Calculated properties

compound, space group, theory, calculated E_gap [eV], observed
SrCuSF, "P4/nmm, No. 129", HSE06, 2.81, band gap = 3.1 eV
KYTe₂, "R3̄m, No. 166", HSE06, 2.02, -
manganese chromite, "Fd3̄m, No. 227", HSE06, 3.82, "band gap = 2.5 eV (single crystal, 10 K, optical conductivity onset from reflectivity)"
Rb2Mg2S3, C2/m, HSE06, 3.33, -
ZnBe2S3, Fdd2, HSE06, 4.08, -
La₆MnSn₂S₁₄, "P3, No. 143", r2SCAN, 1.82, -
CdGaON, "Pmc2₁, No. 26", HSE06, 0.33, -
thorium oxyselenide, "P4/nmm, No. 129", HSE06, 1.61, "band gap = 1.65 eV (single crystal, single-crystal optical absorption)"
Li₂B₂S₅, "C2/c, No. 15", r²SCAN+rVV10, 2.65, -
K₂Pd₃S₄, "Fddd, No. 70", DD-r²SCANH with spin-orbit coupling, 2.39, -
Ca₆TiO₈, "Fm3̄m, No. 225", TASK, 4.52, -
Ca4GeN4, P-1, r2SCAN, 1.95, -
Ca₆ThO₈, "Fm3̄m, No. 225", HSE06, 5.13, -
Mg₄TeS₃, "R3m, No. 160", G0W0 with spin-orbit coupling, 2.81, -
Li2Mg2Ge5O13, P-1, DD-r²SCANH with spin-orbit coupling, 7.02, -
silver perrhenate, "I4₁/a, No. 88", G0W0 with spin-orbit coupling, 3.77, -